Simulation summary

At the r²SCAN+SOC level, the (11-20) surface of Li4MgHg2Ge (R3m) (6.8 Å film) shows a work function Φ of 3.79 eV.
At the GGA-PBEsol level, the (1 1 0) facet of cubic AlSb (d_slab = 6.5 Å) shows a work function Φ of 4.97 eV. In experiments on it, the work function is 4.86 eV ((110) face).
According to GGA-PBEsol, a (001) film of HfGe2 (about 9 Å thick) has a work function Φ of 4.28 eV.
At the PBE+D3(BJ) level, the (0001) facet of Au3Mg2 (P-3m1) (d_slab = 5.6 Å) shows a work function Φ of 3.78 eV.
At the GGA-PBE level, the (11-20) facet of CoSe (P6_3/mmc) (d_slab = 5.3 Å) shows a work function Φ of 4.87 eV.
According to r2SCAN meta-GGA, the (11-20) facet of NiTeSe (P3m1) (d_slab = 9.3 Å) has a work function Φ of 4.88 eV.
At the GGA-PBE level, the (1 1 0) facet of fct FePt (d_slab = 9.5 Å) shows a work function Φ of 4.87 eV.
At the r2SCAN meta-GGA level, a sheet of WReSe4 (Cm) (1 layer) shows a work function Φ of 4.44 eV.